Computed values

According to MGGAC, Al2Se3S2 in Cm (+1% uniaxial strain along [010]) has an effective mass of electrons of 0.73 m0.
According to r2SCAN meta-GGA, delafossite copper(I) aluminate in R-3m, no. 166 (uniaxially strained by +2% along [0001], zero transverse strain) has a ΔE vs. the undeformed cell of 6.847 meV/atom and an axial stress under uniaxial loading (tensile positive) of 11.25 GPa.
According to r2SCAN+rVV10, CrSBr in C2/m has a formation energy from the elements of -1.18 eV/atom.
According to PET-MAD-S 1.6 (machine-learned potential), hexagonal tungsten carbide in P-6m2, no. 187 has a C44 of 253.1 GPa, a ν_H of 0.218, a polycrystalline P-wave velocity of 6.518 km/s, an isotropic aggregate V_S of 3.916 km/s and a Debye temperature from elastic constants of 588.3 K. When it is measured, the C44 is 328 GPa (single crystal, ultrasonic pulse-echo), the Poisson's ratio is 0.21 (ceramic, typical value), the longitudinal speed of sound is 7.18 km/s (ceramic, 98.5% dense, sound velocity measurement), the transverse speed of sound is 4.3 km/s (ceramic, hot-pressed, 2.8 wt% W2C, about 1% porosity) and the Debye temperature is 617 K (from elastic constants, per gram-atom of alloy).
According to MS-PBEl, HfIrGa5 in P4/mmm (remark: doubtful: it includes the strain energy of another functional's geometry) has a formation energy from the elements of -0.45 eV/atom.
According to DFT-LDA, Ba2SrWO6 in C2/m (+2.25% biaxial strain in the (010) plane, other dimensions held) has a ΔE vs. the undeformed cell of 13.33 meV/atom and a half-trace of the in-plane stress tensor (compression negative) of 5.833 GPa.
According to DFT (PBEsol), CsCdCO3H in P-6m2, no. 187 has a formation energy from the elements of -1.14 eV/atom.
At the DFT (PBEsol) level, Al15AgNi2Ti3 in Cm, no. 8 shows a volume per atom of 15.5 Å³ per atom.
According to r2SCAN meta-GGA, Cu7Ag in R-3m, no. 166 has a formation energy from the elements of 0.07 eV/atom.
According to DFT (PBEsol), thortveitite-type indium disilicate (-1.5% (010) biaxial strain) has a volume per atom of 11.9 Å³ per atom. In the lab, unstrained In2Si2O7 (C2/m) shows a volume of 11.89 Å³/atom (300 K, diffraction).
According to DFT (PBEsol), Cd2SrAs2 in P-3m1, no. 164 (+1.6% [0001] uniaxial strain) has a volume per atom of 25.3 Å³ per atom.
According to DFT (PBEsol), Sc4Ca2BaO9 in R-3m, no. 166 has a formation energy from the elements of -3.31 eV/atom.
According to DFT (PBEsol), Fe3YBa2O8 in P4/mmm, no. 123 (-1.5% (100) biaxial strain) has an electronic DOS in a window of about ±0.4 eV centered on the Fermi energy of 0.403 states/eV per atom, a spin polarisation in the vicinity of the Fermi level of -53.80 % and a largest local spin magnetic moment μ_spin of 3.157 μB. Measurements on unstrained Fe3YBa2O8 (P4/mmm) find an ordered moment of 3.49 μB (for Fe, 295 K, neutron powder diffraction).
At the HSE06 hybrid DFT level, AuAgB2S4 in I-4, no. 82 shows a calculated density of 5.908 g/cm^3, an average nearest-neighbor distance ⟨d_NN⟩ of 2.089 Å, a lattice parameter a of 5.397 Å, a c of 8.774 Å and a mean Au-site bond distance (CN = 4) of 2.514 Å.
According to SevenNet-l3i5 (machine-learned potential), Pd6InTe in P4/mmm, no. 123 (+1% [110] uniaxial strain) has a ΔE vs. the undeformed cell of 0.484 meV/atom and an axial stress under uniaxial loading (tensile positive) of 0.903 GPa.
At the HISS level, Au2La3 in P4/mbm, no. 127 shows an electronic DOS in a window of about ±0.2 eV centered on the Fermi energy of 0.873 states/eV per atom and an energy difference ΔE with respect to the I4/mmm phase of -22.54 meV/atom.